Computed values

MEAM (force field) predicts that Mn3Co2Ni7 (#10) has a compression modulus of 180 GPa.

MACE-MPA-0 (machine-learned potential) gives AsNiO3 (#167) (remark: not the ground state; doubtful: it relaxed to a cell whose proportions differ from the given one's by over 8%) a compression modulus of 132 GPa.

r²SCAN gives SnSiC2 (P63mc) a compression modulus of 174 GPa.

SevenNet-l3i5+D3(BJ) (machine-learned potential) predicts that lithium zinc nitride (#14) has a compression modulus of 79 GPa.

GGA-PBEsol gives MgScSe2I (#119) a compression modulus of 44 GPa.

SevenNet-0 (machine-learned potential) predicts that Ti5SnP6 (#12) has a compression modulus of 100 GPa.

MACE-MPA-0 (machine-learned potential) gives SC16 aluminium arsenide a compression modulus of 62 GPa. Measurements on AlAs (F-43m) find a bulk modulus of 74 GPa (X-ray diffraction in a diamond anvil cell).

EAM (force field) gives Ta4Ag (#139) a compression modulus of 176 GPa.

MACE-MPA-0 (machine-learned potential) gives Zn2SeO (P3m1) a compression modulus of 71 GPa.

GGA-PBEsol predicts that Al3PAs2 (Imm2) has a compression modulus of 77 GPa.

GGA-PBEsol gives metallic silver a compression modulus of 119 GPa. Experiment gives it a bulk modulus of 103.6 GPa (single crystal, from (C11+2C12)/3, ultrasonic).

PET-OMAD-S (machine-learned potential) predicts that HgCd2SeTe2 (#119) has a compression modulus of 43 GPa.

CHGNet 0.3.0 (machine-learned potential) predicts that MgCo2O3 (#36) has a compression modulus of 94 GPa.

MACE-MPA-0 (machine-learned potential) gives Li4Ag2ZnSi (#160) a compression modulus of 49 GPa.

GGA-PBEsol gives bcc elemental iron a compression modulus of 222 GPa. Experiment gives it a bulk modulus of 170 GPa (isothermal).

PET-MAD-S 1.6+D3(BJ) (machine-learned potential) gives Sc5InN6 (#12) a compression modulus of 199 GPa.

PET-OMat-S (machine-learned potential) predicts that YAlAs2 (#123) has a compression modulus of 78 GPa.

PET-OMat-S (machine-learned potential) predicts that rock-salt TiN (Fm-3m) has a compression modulus of 278 GPa. Experimentally, it has a bulk modulus of 270 GPa (polycrystal, 298 K).

GGA-PBEsol predicts that niobium monoarsenide (#109) (on the lattice of NbP) has a compression modulus of 268 GPa. As measured, NbAs (tetragonal, I41md) has a bulk modulus of 180 GPa (high-pressure XRD).

MACE-MPA-0 (machine-learned potential) predicts that YInGa2O6 (R3) has a compression modulus of 138 GPa.

GGA-PBE gives palladium monosilicide (#221) a compression modulus of 150 GPa.

GGA-PBEsol gives Al2CTe (#160) a compression modulus of 65 GPa.

SevenNet-0 (machine-learned potential) gives AuGaAlSb3 (Imm2) a compression modulus of 48 GPa.

GGA-PBE predicts that GaAlAs2 (#31) has a compression modulus of 64 GPa.

BLYP gives NaAs (#123) a compression modulus of 38 GPa.

PET-OMAD-S+D3(BJ) (machine-learned potential) gives PbGeSiN4 (#6) a compression modulus of 146 GPa.

SevenNet-0 (machine-learned potential) predicts that L10 PdMn (remark: not the ground state) has a compression modulus of 132 GPa.

MACE-MPA-0 (machine-learned potential) gives B3Al2Sb5 (#5) a compression modulus of 78 GPa.

MACE-MPA-0 (machine-learned potential) predicts that SiGe (#44) has a compression modulus of 66 GPa.

GGA-PBEsol predicts that PbGe11 (#156) has a compression modulus of 61 GPa.

GGA-PBE predicts that nickel monosilicide (#194) (started as NiAs type) has a compression modulus of 164 GPa. When NiSi (Pnma) is measured, the bulk modulus is 165 GPa (powder, 300 K, synchrotron X-ray diffraction in a diamond anvil cell).

GFN1-xTB (tight binding) gives Ga5PAs4 (#8) a compression modulus of 59 GPa.